vdW-DF-cx gives NiPtSTe in R3m a density of states within about 0.2 eV of the Fermi level of 0.688 states/eV per atom and a mean Fermi velocity of 4.580 10⁵ m/s. DFT (PBEsol) predicts that zinc-blende gallium monoarsenide in F-43m (remark: doubtful: the gap is so narrow that the bands may be crossed or inverted) has a calculated band gap of 0.08 eV. Experimentally, GaAs (F-43m) has a band gap of 1.35 eV (direct). optB88-vdW gives LiInNCl in R3m an electron effective mass of 0.16 electron masses. DFT (LDA) predicts that AlNi2O6Sb in R3 has a largest spin moment on one atom of 1.410 μB. DFT (PBE) predicts that Ga2PAs in P-4m2 (+1.5% shear strain between [110] and [001]) has an energy relative to the unstrained cell of 0.897 meV/atom and a shear stress of 0.857 GPa. DFT (PBEsol) predicts that BiRuAl2O6 in R3 has a volume of 10.5 Å³ per atom. HSE06@PBE gives MoO12W3 in P4/mmm (uniaxial [001] strain of -3%) a calculated smallest direct gap of 1.790 eV. PET-OMAD-S (machine-learned potential) gives CSi3 in C2/m a volume of 15.3 Å³ per atom. DFT (PBEsol) gives ScAlO3 (scandium orthoaluminate) in R3m (uniaxial [11-20] strain of +1%) a hole mass (harmonic mean over directions) of 0.876 m_e, an energy relative to the unstrained cell of 0.634 meV/atom and a uniaxial stress, positive in tension of 2.101 GPa. SCAN predicts that Ba2O6PbSn in P4/mmm (remark: doubtful: it includes the strain energy of another functional's geometry) has a formation energy of -2.20 eV per atom. DFT (r2SCAN) gives TaOSe in Cmmm a volume of 16.5 Å³ per atom. DFT (PBEsol) gives HfN4Nb2Ti in Pmm2 a density of states within about 0.2 eV of the Fermi level of 0.437 states/eV per atom. PBE+D3(BJ) gives AgAu2CuSn2 in Immm a density of states within about 0.2 eV of the Fermi level of 0.336 states/eV per atom. DFT (PBEsol) predicts that wurtzite gallium monophosphide in P63mc (+1.5% [1-100] uniaxial strain, lateral dimensions fixed) (remark: doubtful) has a mean electronic relative permittivity of 10.46 and a long-wavelength refractive index (mean over directions) of 3.235. In experiments on unstrained GaP (F-43m), the electronic permittivity is 9.04 (300 K) and the refractive index is 3.3 (300 K). MACE-MPA-0 (machine-learned potential) gives Ag5AsBr2 in R-3m (remark: without LO-TO splitting) a highest zone-center phonon of 189 cm⁻¹. EAM (force field) gives AlCo6Mo in P-6m2 (under biaxial strain of -0.8% in the (11-20) plane) a volume of 12.2 Å³ per atom. DFT (PBEsol) predicts that Hf2NbO8Ti in Cmmm (under biaxial strain of +1.6% in the (001) plane) has a volume of 12.0 Å³ per atom. DFT (PBE) gives BiH6Na in R-3 a lattice constant c of 14.93 Å, a density of 3.551 g/cm³, a mean distance to the nearest neighbour of 1.961 Å, a shortest distance from Bi to its first shell of neighbours of 1.914 Å and a longest distance from Bi to its first shell of neighbours of 1.914 Å. PET-OMat-S (machine-learned potential) predicts that HgZnTe2 in P-4m2 (+3% biaxial strain in the (110) plane, other dimensions held) (remark: without LO-TO splitting) has a highest zone-center phonon of 146 cm⁻¹. PBE0@PBE gives cubic perovskite lanthanum aluminium oxide a calculated band gap of 5.80 eV. In the lab, LaAlO3 (R-3c) shows a band gap of 5.6 eV (single crystal, optical measurement). optB88-vdW predicts that PtReS4 in P2/m has a formation energy of -0.46 eV per atom. DFT (PBE) predicts that zabuyelite (Li2CO3) in C2/c (+0.8% biaxial strain in the (001) plane) has a calculated smallest direct gap of 5.182 eV. As measured, unstrained Li2CO3 (C2/c) has an optical gap of 7.5 eV (roughly, between 7.1 and 7.6 eV by the onset's assumed shape, at 295 K, by reflection electron energy loss spectroscopy). DFT (LDA) gives ferroelectric lithium metatantalate in R3c (remark: doubtful: the k-points may have missed a band edge, or a crossing of bands) a hole mass (harmonic mean over directions) of 1.783 m_e. DFT (r2SCAN) predicts that Hf2N5Nb2Zr in R3m (remark: doubtful: it includes the strain energy of another functional's geometry) has a formation energy of -1.62 eV per atom. PBEsol+D3(BJ) gives Al2PSb in P-4m2 a volume of 23.8 Å³ per atom. WC gives C4NbSi3 in P3m1 a density of states within about 0.2 eV of the Fermi level of 0.422 states/eV per atom. DFT (PBEsol) gives GeO4Sn in P321 a formation energy of -1.48 eV per atom. MACE-MPA-0 (machine-learned potential) gives InGaAs2 in P3m1 (+1.6% biaxial strain in the (0001) plane) a volume of 27.5 Å³ per atom. PET-OMat-S (machine-learned potential) predicts that Al3LiNi12 in P4/mmm (remark: without LO-TO splitting) has a highest zone-center phonon of 472 cm⁻¹. SCAN predicts that Fe3AlH in Pm-3m (spins ferromagnetic) (remark: doubtful: it includes the strain energy of another functional's geometry) has a formation energy of -0.20 eV per atom. LAK predicts that C5WZr4 in R-3m has a density of states within about 0.2 eV of the Fermi level of 0.202 states/eV per atom. DFT (PBE) predicts that Eu2STe in P4/mmm (remark: without LO-TO splitting) has a highest zone-center phonon of 152 cm⁻¹.